DFT results

TiCu3O4 (P2/m), at 1.5 GPa by DFT (PBEsol) => density of states within about 0.2 eV of the Fermi level 0.208 states/eV per atom, spin polarisation near the Fermi level -38.48 %, largest spin moment on one atom 0.501 μB
Sb (R-3m) by DFT (LDA) => volume 28.4 Å³/atom; vs measured: Sb (Pm-3m): volume = 31.55 Å³/atom (diffraction)
AlCuAg (C2/m) by DFT (PBEsol) => lowest optical phonon at the zone centre (negative if imaginary) 76.72 cm⁻¹
ordered CdSe0.4Te0.6 (I-4m2) by hybrid DFT (HSE06) => calculated smallest direct gap 1.254 eV
KCs2SbI6 (Fm-3m) by DFT (PBE) (remark: doubtful) => hole mass (harmonic mean over directions) 1.342 m_e
ordered Cd0.8Hg0.2S (I-4m2) by TPSS => volume 26.3 Å³/atom
AlB3N4 (Imm2) by DFT (LDA) => volume 9.6 Å³/atom
willemite-II Si3N4 by HSE06@PBE => calculated band gap 5.50 eV; vs measured: Si3N4 (amorphous): band gap = 5.0 eV (approximate value)
ZrPbY2O6 (R32) by DFT (PBEsol) => volume 14.7 Å³/atom
NiO (R-3m), +1.5% uniaxial strain along [11-20] by PET-OMat-S (machine-learned potential) => energy relative to the unstrained cell 1.383 meV/atom, uniaxial stress, positive in tension 3.247 GPa
SnMg4SiO8 (P3m1), +1.5% uniaxial strain along [0001] by revTPSS => hole mass (harmonic mean over directions) 3.409 m_e, energy relative to the unstrained cell 1.953 meV/atom, uniaxial stress, positive in tension 3.979 GPa
layered LiTiO2 (R-3m), +1.6% uniaxial strain along [1-100] by LAK (remark: doubtful: it includes the strain energy of another functional's geometry) => energy relative to the unstrained cell -2.962 meV/atom
orthorhombic MgSiN2, +2% uniaxial strain along [100], other dimensions held by PET-OMat-S (machine-learned potential) => energy relative to the unstrained cell 4.043 meV/atom, uniaxial stress, positive in tension 5.978 GPa
NiCl2, two-dimensional (2D) nanosheet by DFT (r2SCAN) => electron affinity 4.92 eV
InGdLi2 (Fm-3m) by PET-OMat-S (machine-learned potential) => bulk modulus 41 GPa
VSi (Cmmm) by PET-OMat-S (machine-learned potential) => volume 13.0 Å³/atom